formula & space group & case & functional & remark & result & experiment \\
\hline
FePt2Mn & Pmmm, #47 & uniaxial ε_[010] = -3%, ε⊥ = 0 & GGA-PBEsol & - & density of states within about 0.4 eV of the Fermi energy 0.684 states/eV per atom; maximum atom-resolved spin moment 3.321 Bohr magnetons; σ_uniaxial (tensile > 0) -10.60 GPa & - \\
Ta3NbS8 & Imm2 & - & PBE+D3(BJ) & - & V/N 18.4 Å3/atom & - \\
RuNiGe2 & P21/m & -2.4% biaxial strain in the (001) plane & rSCAN & - & calculated band-gap energy 0.00 eV & - \\
Ga2Al2GeO8 & C2/m, #12 & -0.5% [010] uniaxial strain & GGA-PBEsol & - & lattice parameter a 11.96 Å; cell parameter along the b axis 2.940 Å; c 9.307 Å; density ρ 4.883 g/cm^3; average nearest-neighbour interatomic distance 1.846 Å; min. Ge–1NN distance 1.847 Å & - \\
Ga4Al3PAs6 & R3m & at 1.5 GPa & GFN1-xTB (tight binding) & - & V/N 22.3 Å3/atom & - \\
cubic PbZrO3 & - & - & PW91 & - & calculated band-gap energy 2.34 eV & - \\
InGaZnO4 & R3m & -0.8% biaxial strain in the (0001) plane & RPBE & - & hole effective mass mh* harmonically averaged over directions 1.145 m0 & - \\
In3Cu5O4 & Cm, #8 & - & GGA-PBEsol & - & V/N 15.5 Å3/atom & - \\
anti-NiAs-type NbN & - & initially P63/mmc & r2SCAN meta-GGA & doubtful: it includes the strain energy of another functional's geometry & energy relative to the rock-salt phase -217.4 meV atom⁻¹ & - \\
KNaO & F-43m & at 15 GPa & GW (G₀W₀@PBE) & - & calculated lowest direct bandgap 4.874 eV & - \\
Ga3InN4 & C2/m, #12 & lattice fixed to that of Sc3InN4 & r2SCAN meta-GGA & - & calculated band-gap energy 0.49 eV & In0.25Ga0.75N (alloy, wurtzite, P63mc): band gap = 2.71 eV (film, spectroscopic ellipsometry) \\
Li2FeF5 & C2/c & - & PBE+U & - & magnetization M 0.00 μB per atom & - \\
collapsed tetragonal CaFe2As2 & I4/mmm, #139 & biaxially strained by -2.4% in the (110) plane, cell otherwise fixed & GGA-PBEsol & without LO-TO splitting & highest Γ-point phonon frequency 360 1/cm & - \\
Ge5SiN8 & I-4, #82 & (001)-plane biaxial strain: +2.4% & PET-MAD-S 1.6 (machine-learned potential) & - & V/N 11.2 Å3/atom & - \\
MnCuAg2 & P4/mmm, #123 & - & MACE-MPA-0 (machine-learned potential) & not the ground state & B0 97 GPa & - \\
Mo2TeS3 & Cm, #8 & +3% [001] uniaxial strain & CHGNet 0.3.0+D3(BJ) (machine-learned potential) & - & strain energy 5.511 meV atom⁻¹; σ_uniaxial (tensile > 0) 3.137 GPa & - \\